Simulation summary

| Crystal | Symmetry | System | Method | Remark | Calculated band gap [eV] | experiment |
|---|---|---|---|---|---|---|
| LiAlH4 | No. 215 | - | GGA-PBEsol | - | 3.6 | - |
| Mn2SeTe (11-20) | No. 160 | 6.3 Å thick layer | GGA-PBEsol | not the ground state | 0.0 | Mn2SeTe (alloy, P63mc): band gap 2.7 eV (film, UV-visible optical transmission) |
| Hf2ZrC3 (001) | No. 71 | 9.8 Å thick layer | LDA | - | 0.0 | - |
| As2S3 | - | sheet | HSEsol | - | 3.2 | - |
| AsSbSe2Te | No. 160 | - | PBE+D3 | doubtful | 0.3 | - |
| GaAl4P3As2 (100) | No. 44 | 4.0 Å thick layer | HSE06@PBE | - | 2.8 | - |
| β-Sn (110) | - | 6.2 Å thick layer | LDA | - | 0.0 | bulk Sn (I41/amd): band gap 0 eV (a metal, no gap) |
| Cd2SeTe | No. 156 | - | HSE | - | 1.1 | - |